Computed values

According to DFT (LDA), P incorporated on the vanadium sublattice in monoclinic LaVO4 (25% P substitution) has a theoretical largest eigenvalue gap in the neighborhood of the Fermi level of 3.463 eV and a theoretical HOMO-LUMO energy gap ΔE_HL of 3.463 eV. As measured, undoped LaVO4 (monoclinic monazite, P21/c) has a band gap of 3.5 eV (powder). According to DFT-PBEsol, the (11-20) face of NiCu3Al3 (R3m, No. 160) (d_slab = 6.7 Å) has a theoretical electronic band gap of 0.00 eV. At the HSEsol level, WMoSeTe3 (Pmn21, No. 31) shows a theoretical electronic band gap of 1.18 eV. According to DFT (r2SCAN), Ag incorporated on the Pt sublattice in Ru2PtCuAl2 (P4/mmm, No. 123) (sublattice concentration 1/4) has a D(E) averaged from about 0.4 eV below to about 0.4 eV above E_F of 0.778 states/eV per atom.